At the r2SCAN meta-GGA level, Ag₁₆CuCd₈Si₇O₃₂ [P1] shows a cell volume per atom of 13.5 Å³ per atom. At the HSE06 hybrid DFT level, schafarzikite-type NiSb₂O₄ shows a cell volume per atom of 15.2 Å³ per atom. Measurements on NiSb2O4 (P42/mbc) find a volume of 14.79 Å³/atom (diffraction).